{"compound": "ordered Hg0.125Zn0.875Te", "space_group": "P3m1, No. 156", "method": "Stillinger-Weber (force field)", "remark": "without LO-TO splitting", "highest phonon wavenumber at q = 0 (without LO–TO splitting) [cm-1]": 277}
{"compound": "TiV5", "space_group": "C2/m, No. 12", "method": "GGA-PBEsol", "remark": "without LO-TO splitting", "highest phonon wavenumber at q = 0 (without LO–TO splitting) [cm-1]": 251}
{"compound": "La2FeZnO6", "space_group": "R-3, No. 148", "method": "r²SCAN", "remark": "doubtful; without LO-TO splitting", "highest phonon wavenumber at q = 0 (without LO–TO splitting) [cm-1]": 643}
{"compound": "CuAgCdSnS2Te2", "space_group": "C2, No. 5", "method": "r²SCAN", "remark": "without LO-TO splitting", "highest phonon wavenumber at q = 0 (without LO–TO splitting) [cm-1]": 293}
{"compound": "SrCu2SiS3Se", "space_group": "P1, No. 1", "system": "+1.6% biaxial strain in the (001) plane, other dimensions held", "method": "r²SCAN", "remark": "without LO-TO splitting", "highest phonon wavenumber at q = 0 (without LO–TO splitting) [cm-1]": 500}
{"compound": "ordered Si0.5Sn0.25Ge0.25", "space_group": "Cc, No. 9", "system": "-1% uniaxial strain along [001]", "method": "GGA-PBEsol", "remark": "without LO-TO splitting", "highest phonon wavenumber at q = 0 (without LO–TO splitting) [cm-1]": 486}
{"compound": "MgSc2Au", "space_group": "P4/mmm", "method": "GGA-PBEsol", "remark": "without LO-TO splitting", "highest phonon wavenumber at q = 0 (without LO–TO splitting) [cm-1]": 260}
{"compound": "anhydrous magnesium sulfate", "space_group": "Pmn21, No. 31", "experiment": "MgSO4 (Pnma): highest zone-centre phonon = 1256 cm⁻¹ (powder, Raman spectroscopy)", "method": "GGA-PBEsol", "remark": "without LO-TO splitting", "highest phonon wavenumber at q = 0 (without LO–TO splitting) [cm-1]": 1209}